DFT results

Within rigid-ion Morse (force field), orthorhombic GeO₄Si (Imm2) (at a pressure of 7.5 GPa) is found to have an average volume per atom of 16.8 Å3/atom.

Within PET-OMAD-S (machine-learned potential), an isolated sheet of MoS₄W (biaxially strained in plane by +1%) (remark: without LO-TO splitting) is found to have an ω_max(Γ) of 446 cm-1.

rhombohedral AlBiInP (R3m) ((0001) biaxial strain, ε = -1.5%) was studied in DFT (r2SCAN) (remark: doubtful), where its average DOS within approximately ±0.2 eV of the Fermi level equals 0.012 states/eV per atom.

alpha-tin monoselenide (Pnma) ([010] axis strained uniaxially by +0.75%) was studied in LDA (VWN), where its electron band mass equals 0.14 m₀.

ZnO (P4/mmm) (-3% biaxial strain in the (001) plane) was studied in LDA+U, where its average volume per atom equals 12.7 Å3/atom. Experimentally, unstrained ZnO (P63mc) has a volume of 11.90 Å³/atom (298 K, diffraction).

Within DFT-PBE, tetragonal Ge₂HfSi (P4̄m2) is found to have a formation energy of 0.38 eV per atom.

Within DFT-PBEsol, tetragonal platinum monosulfide ((001) biaxial strain, ε = +1%) (remark: without LO-TO splitting) is found to have an ω_max(Γ) of 473 cm-1.

orthorhombic HfSiO₄ (hafnium orthosilicate) (Fmmm) was studied in PBE0@PBE, where its calculated min. direct gap equals 6.690 eV.

rhombohedral B₃Ca₃LiMgN₆ (R3̄m) (biaxially strained by +3.6% in the (0001) plane, cell otherwise fixed) was studied in DFT-PBEsol, where its lowest zone-center optical phonon frequency (negative if imaginary) equals 80.92 cm-1, its average electronic part of the relative permittivity equals 4.504, its zero-frequency electronic refractive index (directional average) equals 2.122 and its Δn (ne − no) equals -0.034.

Within DFT-PBEsol, rhombohedral rubidium germanium iodide is found to have an average volume per atom of 39.3 Å3/atom. Experimentally, RbGeI3 (Pm-3m) has a volume of 43.07 Å³/atom (diffraction).

tetragonal C₂ScTlZn (P4̄m2) (at a pressure of 20 GPa) was studied in DFT-PBE (remark: doubtful), where its average DOS within approximately ±0.2 eV of the Fermi level equals 0.074 states/eV per atom.

Within PBEsol+D3(BJ), SnSiO4 (Cmmm) is found to have an electron band mass of 0.27 m₀.

trigonal AlGe₂SbSe₅ (P3m1) ((0001) biaxial strain, ε = -0.8%) was studied in rev-vdW-DF2, where its strain energy equals 1.069 meV/atom and its average in-plane normal stress (+ tensile, − compressive) equals -0.892 GPa.

Within r2SCAN+D3(BJ), trigonal In₄SSe₂Te (P3m1) is found to have an electron band mass of 0.10 m₀.

An isolated sheet of SeTeTi (in the MoSeTe lattice) was studied in DFT-PBE, where its average DOS within approximately ±0.2 eV of the Fermi level equals 0.608 states/eV per atom.

Within DFT-PBEsol, GaAlNSb (Pmm2) (remark: without LO-TO splitting) is found to have an ω_max(Γ) of 710 cm-1.

B1 magnesia was studied in DFT-PBEsol, where its calculated E_gap equals 4.62 eV. Experiment gives it a band gap of 7.8 eV (rock-salt, approximate).

Within revPBE, zinc-blende CuCl (F-43m) (+1.5% biaxial strain in the (110) plane) is found to have a calculated min. direct gap of 0.570 eV. Measurements on unstrained CuCl (F-43m) find a band gap of 3.4 eV (0 K).

Within DFT-PBEsol, orthorhombic O₈TaTi₂V (Pmmm) (in the TaTi₂NbO₈ lattice) is found to have an average DOS within approximately ±0.4 eV of the Fermi level of 0.437 states/eV per atom, an electron spin polarization in an energy window around EF of 60.71 % and a highest spin moment of any atom of 1.340 μ_B.

tetragonal BaFe₂O₆Zr (P4/mmm) was studied in revPBE (remark: doubtful: it includes the strain energy of another functional's geometry), where its formation energy equals -1.68 eV per atom.

orthorhombic Ba₃O₉Ti₂Zr (Cmm2) (at a pressure of 5 GPa) was studied in DFT-PBEsol (remark: doubtful), where its harmonic mean of the directional hole effective masses equals 1.139 m₀.

Within PBE+U, rhombohedral Cr₁₁KO₁₇ (R3m) is found to have a formation energy of -2.18 eV per atom.

trigonal NbS₃TeV (P3m1) was studied in DFT (LDA), where its formation energy equals -0.98 eV per atom.

monoclinic GeO₇Sc₂Si (Cm) ((001) biaxial strain, ε = +0.8%) was studied in DFT-PBEsol (remark: doubtful), where its harmonic mean of the directional hole effective masses equals 2.898 m₀.